GaAl2B2N5 (Cm) / PET-MAD-S 1.6 (machine-learned potential) / atomic volume 9 A^3/atom
full-Heusler FeCo2Ga / TPSS / atomic volume 11 A^3/atom [experimental value: volume 11.80 Å³/atom (diffraction)]
Pd5ZnAs (palladium zinc arsenide) (P4/mmm) / PET-OMat-S (machine-learned potential) / atomic volume 16 A^3/atom
Cs4AuCuAs2 (cesium gold copper arsenide) (C2/m), at a pressure of 6 GPa / PBEsol / atomic volume 28 A^3/atom
HgZn3SeTe3 (P3m1) / PET-OMat-S (machine-learned potential) / atomic volume 30 A^3/atom
Mg4AsSe2Cl (I4/mmm) / PBE0 / atomic volume 21 A^3/atom
Ba2Mg3Al (R-3m) / r2SCAN / atomic volume 32 A^3/atom [experimental value: Ba2Mg3Al (P63/mmc): volume 29.41 Å³/atom (293 K, diffraction)]
K2AuH5 (I4mm) / PBEsol+D3 / atomic volume 16 A^3/atom